Simulation summary

Formula & Symmetry & Case & Theory & Result & experimental value \\
\hline
hafnium zirconium tungsten carbide (HfZrWC$_3$) & P6$_3$mc, no. 186 & - & r²SCAN & shear modulus of elasticity 206 GPa; modulus of elasticity 499 GPa & HfZrWC3 (alloy, Fm-3m): Young's modulus = 443 GPa (ultrasonic) \\
BaLa2NiO5 & P-421m & - & r2SCAN+U & net spin moment 0.00 μB/atom & - \\
chromium silicide (Cr$_2$Si) & I4/mcm, no. 140 & (101) surface & r²SCAN & E$_{vac}$ − E$_F$ 4.13 eV & - \\
Ti$_2$SiO$_5$ & I4$_1$/amd, no. 141 & - & r2SCAN+U & shear modulus of elasticity 58 GPa; modulus of elasticity 159 GPa & - \\
KNa$_3$B$_3$C$_{21}$ & Cm, no. 8 & - & r²SCAN & density 2.08 g/cm3; energy above the lowest-energy combination of other phases 10 meV/atom; E$_{coh}$ per atom 6.63 eV/atom; DOS at E$_F$ 0.08 per eV per atom & - \\
Ba$_3$Co(CN)$_3$ & P6$_3$/m, no. 176 & H at an interstitial site (H$_\text{i}$) & the study of a defect (r2SCAN, against HSE06's band edges) & ΔH$_f$ of the defect at E$_F$ = E$_{VBM}$ + E$_g$/2 in its most favorable growth limit 0.51 eV & - \\
magnesium cadmium selenide (MgCd$_2$Se$_3$) & Imm2, no. 44 & - & r2SCAN+rVV10 & density 4.88 g/cm3; energy above the lowest-energy combination of other phases 9 meV/atom; E$_{coh}$ per atom 3.06 eV/atom & - \\
silver tantalum fluoride (AgTaF$_6$) & P4$_2$/mcm, no. 132 & (102) surface & r²SCAN & surface energy per unit area 0.15 J m-2 & - \\